{"formula": "tetragonal BaRuSbF", "sg": "P4/nmm, tetragonal", "xc": "DFT-r2SCAN", "V/N [Å³/atom]": 23}
{"formula": "orthorhombic Mn(NH2)2", "sg": "Ibam, orthorhombic", "xc": "r2SCAN+rVV10", "V/N [Å³/atom]": 9, "experimental value": "Mn(NH2)2 (I41/acd): volume = 9.42 Å³/atom (diffraction)"}
{"formula": "monoclinic LiLa2O2(AsO4)", "sg": "C2, monoclinic", "xc": "DFT-r2SCAN", "V/N [Å³/atom]": 14}
{"formula": "Nb4O5", "sg": "I-4m2", "xc": "DFT-r2SCAN", "V/N [Å³/atom]": 12, "experimental value": "Nb4O5 (P42/nmc): volume = 11.83 Å³/atom (diffraction)"}
{"formula": "tetragonal LiFeAs", "sg": "P4/nmm, tetragonal", "xc": "r2SCAN+rVV10", "V/N [Å³/atom]": 15, "experimental value": "volume = 14.94 Å³/atom (100 K, diffraction)"}
{"formula": "triclinic Cr3V3O10", "sg": "P-1, triclinic", "xc": "r2SCAN+U", "V/N [Å³/atom]": 10}
{"formula": "NbAs", "sg": "I41md", "xc": "DFT-PBE", "V/N [Å³/atom]": 18, "experimental value": "volume = 17.39 Å³/atom (diffraction)"}
{"formula": "monoclinic Na3HfF7", "sg": "Cm, monoclinic", "xc": "DFT-HSE06", "V/N [Å³/atom]": 14}